According to r2SCAN, Li2HfTiRh2GeSi in R3m (temperature: 300) has a maximum directional lattice thermal conductivity at 300 K from the Boltzmann transport equation with r2SCAN of 11.49 W m-1 K-1, an isotopically pure average lattice thermal conductivity at 300 K (r2SCAN, BTE) of 10.91 W m-1 K-1, a Γ_4ph/Γ_total of heat-carrying phonons at 300 K (r2SCAN, BTE) of 3.2 %, a κ-weighted median phonon MFP (r2SCAN, BTE, 300 K) of 51.1 nm, a lattice thermal conductivity κ_a at 300 K from r2SCAN BTE calculations of 11.49 W m-1 K-1 and a lattice thermal conductivity along the b axis at 300 K (BTE, r2SCAN) of 11.49 W m-1 K-1.

At the r2SCAN level, the (110) surface of CaTa3ON5 in Iba2 shows a specific surface energy of 1.50 J m⁻².

According to HSE06, rhombohedral perovskite LaAlO3 (temperature: 300) has a largest eigenvalue of the κ_l tensor at 300 K (HSE06 + BTE) of 10.33 W m-1 K-1, a direction-averaged LTC in the isotopically pure limit at 300 K (phonon BTE at the HSE06 level) of 8.88 W m-1 K-1, a fraction of the scattering of heat-carrying phonons arising from four-phonon (4ph) processes in an HSE06 Boltzmann transport calculation at 300 K of 11.0 %, a phonon mean free path at 50% cumulative lattice thermal conductivity at 300 K (BTE, HSE06) of 3.8 nm, a HSE06 lattice thermal conductivity in the a direction at 300 K from the phonon BTE of 8.15 W m-1 K-1 and a HSE06-BTE κ_l ∥ b at 300 K of 8.15 W m-1 K-1. Measurements on it find a thermal conductivity of 11.5 W/(m K) (295 K, dc heated bar).

According to HSE06, Li8Mn8Ga9SbTe24 in I-4m2 has a calculated E_g (direct) of 1.32 eV, a mass density of 4.67 g/cm^3 and a ΔE vs. competing phases of 22 meV per atom.